First-principles data

trigonal Sr$_3$SeTe$_2$ (space group P$\bar{3}$m1, no. 164)
functional: PET-OMAD-S (machine-learned potential)
volume: 33.8 Å^3/atom

orthorhombic ZrV$_2$O$_4$ (space group Imma, no. 74)
functional: MACE-MPA-0 (machine-learned potential)
volume: 11.1 Å^3/atom

tetragonal LiMgBN$_2$ (space group I$\bar{4}$m2, no. 119)
functional: GGA-PBEsol
volume: 12.6 Å^3/atom

Sb2O2Te (space group I4/mmm)
functional: rMS-RPBEl
volume: 18.6 Å^3/atom

cubic Sc$_2$AgSn (space group Fm$\bar{3}$m, no. 225)
functional: rev-vdW-DF2
volume: 21.3 Å^3/atom

tetragonal WPtNi (space group P4/nmm, no. 129)
functional: GGA-PBEsol
volume: 13.7 Å^3/atom

tetragonal Fe$_2$AgAl$_3$ (space group P4/mmm, no. 123)
functional: PET-OMat-S (machine-learned potential)
volume: 13.4 Å^3/atom

10H-SiC (space group P3m1, no. 156), +1% uniaxial strain parallel to [0001]
functional: Tersoff (force field)
volume: 10.4 Å^3/atom
observed: unstrained SiC (P3m1): volume = 10.34 Å³/atom (diffraction)